| crystal | space group | system | method | result | lab value |
|---|---|---|---|---|---|
| La3IrCd3 | Fd-3m | (331) surface | r2SCAN | surface energy γ 0.87 J/m^2 | - |
| monoclinic Li<sub>6</sub>Ag<sub>5</sub>Cd | C2/m, #12 | - | r2SCAN | volume per atom 16.0 Å^3/atom | - |
| 1T-ZrS2 | P-3m1 | - | rev-vdW-DF2 | sliding energy barrier 2.80 meV/Å^2; sliding barrier ΔE<sub>slide</sub> (larger value if there are two inequivalent gaps) 2.80 meV/Å^2 | - |
| Hg3BeS4 | I-42m | - | r2SCAN | mass per unit volume 6.85 g/cm³; energy relative to competing phases 51 meV/atom; energy of cohesion 2.55 eV per atom | - |
| monoclinic LaGaSe<sub>2</sub> | Pm, #6 | - | r²SCAN+rVV10 | theoretical energy gap 0.75 eV | - |
| Bi2Ti4O11 | C2/m | - | r²SCANh | heat of formation -2.77 eV per atom | - |
| Ho4Tl5 | P63/mcm | (10-10) surface | r2SCAN | surface energy γ 0.87 J/m^2 | - |
| monoclinic Ba<sub>2</sub>WO<sub>3</sub>F<sub>4</sub> | Cc, #9 | - | r²SCAN+rVV10 | volume per atom 15.4 Å^3/atom | volume 15.59 Å³/atom (diffraction) |
| Er2Fe3Si5 | P4/mnc | - | r2SCAN | heat of formation -0.57 eV per atom | - |
| Ca4Zn3Si | Pmm2 | - | r2SCAN | volume per atom 25.7 Å^3/atom | - |
| hexagonal YPdPb | P-62m, #189 | - | r2SCAN | mass per unit volume 9.83 g/cm³; energy relative to competing phases -63 meV/atom; energy of cohesion 4.49 eV per atom; Fermi-level density of states 0.37 per eV per atom | - |
| perovskite CdVO<sub>3</sub> | - | - | r²SCAN+U | largest site-resolved magnetic moment 0.79 μ_B; saturation magnetic polarisation J<sub>s</sub> 0.00 T; lowest energy among non-FM spin configurations, referenced to FM -19 meV per magnetic atom | - |
| Zr3Te2 | I4/mmm | - | r2SCAN | volume per atom 26.6 Å^3/atom | - |
| ScVO4 | Cmcm | (011) surface | r²SCAN+U | surface energy γ 0.79 J/m^2 | - |
| orthorhombic KCuZrS<sub>3</sub> | Cmcm, #63 | - | DD-RSH-CAM with spin-orbit coupling | theoretical energy gap 1.90 eV | optical gap 1.4 eV (at an unstated temperature, by diffuse reflectance, on a powder) |
| rhombohedral La<sub>4</sub>Ti<sub>3</sub>O<sub>12</sub> | R-3, #148 | - | HSE06 | theoretical direct gap E<sub>g</sub>^dir 4.57 eV | band gap 3.95 eV (powder, diffuse reflectance onset) |